DFT results

With rev-vdW-DF2, we obtain for rock-salt lead monotelluride in Fm-3m, no. 225 (remark: without LO-TO splitting) a top optical phonon of 32 cm⁻¹. In the lab, it shows a highest zone-centre phonon of 25.81 cm⁻¹ (rocksalt, single crystal, 100 K, inelastic neutron scattering).